Calculations on tetragonal Co1 Cu1 Ru1 Ti3 (I4/mmm) (I4/mmm site ordering, fraction of unlike pairs = 80%) with PBEsol yield a density of states within about 0.4 eV of the Fermi level of 0.930 states/eV per atom, a spin polarisation near the Fermi level of 9.41 %, a largest spin moment on one atom of 0.584 μB and an energy relative to the P4mm order of 9.249 meV/atom.
Calculations on rhombohedral Nb1 Ta1 Te4 (R3m) with HSE06+D3(BJ) yield a density of states within about 0.2 eV of the Fermi level of 0.492 states/eV per atom.
Calculations on tetragonal Cu6 Ni1 Pt1 (P4/mmm) with vdW-DF-cx yield a density of states within about 0.2 eV of the Fermi level of 0.504 states/eV per atom.
With SevenNet-l3i5 (machine-learned potential), we obtain for monoclinic In2 N2 O1 S1 Zn2 (Pm) a bulk modulus of 97 GPa.
Calculations on Si4CSn3 (Pmm2) (+2% biaxial strain in the (001) plane) with PBEsol yield a density of states within about 0.2 eV of the Fermi level of 0.214 states/eV per atom, an energy relative to the unstrained cell of 5.147 meV/atom and a mean in-plane stress, positive in tension of 1.892 GPa.
With SOGGA, we obtain for hexagonal scandium monophosphide (P-6m2) a density of states within about 0.2 eV of the Fermi level of 0.171 states/eV per atom, a mean Fermi velocity of 4.240 10⁵ m/s and an energy relative to the NiAs type structure of 201.2 meV/atom.
With AM05, we obtain for cubic Co1 Ni7 (Fm-3m) (-1.5% (001) biaxial strain) a magnetic moment of 0.75 μB per atom.
With HISS, we obtain for monoclinic C7H4Cl2O (P21) a calculated band gap of 4.21 eV.
With r²SCAN, we obtain for tetragonal Al1 Ta3 (P4/mmm) a bulk modulus of 186 GPa.
With HSE06+D3(BJ), we obtain for tetradymite-type Sb2SeTe2 a calculated band gap of 0.30 eV. Experimentally, it has a band gap of 0.34 eV (296 K, optical transmission).
Calculations on rhombohedral As1 Cd1 K4 P1 (R3m) with LDA yield an electron effective mass of 0.25 electron masses.
Calculations on trigonal In1 Sb4 Te7 (P-3m1) (-1.6% (0001) biaxial strain) with r2SCAN+D3(BJ) yield a density of states within about 0.4 eV of the Fermi level of 0.221 states/eV per atom, an energy relative to the unstrained cell of 3.586 meV/atom and a mean in-plane stress, positive in tension of -1.204 GPa.